Simulation summary

CuPdBa2Sb2 [P-6m2] was studied in DFT (r2SCAN), where its phonon contribution to the c-axis resistivity at 300 K equals 8882 uOhm cm and its electronic mean free path ℓ at 300 K equals 13.88 nm.
SnZrYC [P-3m1] (at the lattice parameters of ScZrSnC) was studied in DFT (PBEsol), where its phonon contribution to the c-axis resistivity at 300 K equals 204.6 uOhm cm.
Within DFT (PBEsol), In2Au [P4/mmm] is found to have a phonon contribution to the c-axis resistivity at 300 K of 16.04 uOhm cm, an EPC constant λ of 0.621 and an electronic mean free path ℓ at 300 K of 7.832 nm. In experiments on In2Au (Fm-3m), the resistivity is 8 μΩ cm (295 K, quoted from Jan et al.).
CuCdPt2 [P4mm] (at the lattice parameters of Pt2AuCu) was studied in DFT (r2SCAN) (remark: doubtful), where its phonon contribution to the c-axis resistivity at 300 K equals 6.954 uOhm cm.
ordered Ta0.5Nb0.5WP2 [P-6m2] was studied in DFT (r2SCAN) (remark: doubtful), where its phonon contribution to the c-axis resistivity at 300 K equals 13.03 uOhm cm.
Al4Ta2Zr [I4/mmm] was studied in DFT (r2SCAN) (remark: doubtful: two programs disagree under PBEsol), where its phonon contribution to the c-axis resistivity at 300 K equals 30.50 uOhm cm.
Within DFT (PBEsol), HfYB4 [P6/mmm] (remark: doubtful: two programs disagree under PBEsol) is found to have a phonon contribution to the c-axis resistivity at 300 K of 9.910 uOhm cm.
Within DFT (PBEsol), PtB [P4/nmm] is found to have a phonon contribution to the c-axis resistivity at 300 K of 28.28 uOhm cm and an EPC constant λ of 0.647.
Within DFT (r2SCAN), Al7Cu2 [P-31m] is found to have a phonon contribution to the c-axis resistivity at 300 K of 5.732 uOhm cm and an electronic mean free path ℓ at 300 K of 15.41 nm.
Within DFT (PBEsol), AlB2-type HfB2 (remark: doubtful: two programs disagree under PBEsol) is found to have a phonon contribution to the c-axis resistivity at 300 K of 5.509 uOhm cm. Experimentally, HfB2 (P6/mmm) has a resistivity of 11 μΩ cm.
Cu2AuPd5 [I4/mmm] was studied in DFT (r2SCAN), where its phonon contribution to the c-axis resistivity at 300 K equals 7.446 uOhm cm.
Sc4MgC2S [P-6m2] was studied in DFT (PBEsol) (remark: doubtful), where its phonon contribution to the c-axis resistivity at 300 K equals 542.3 uOhm cm.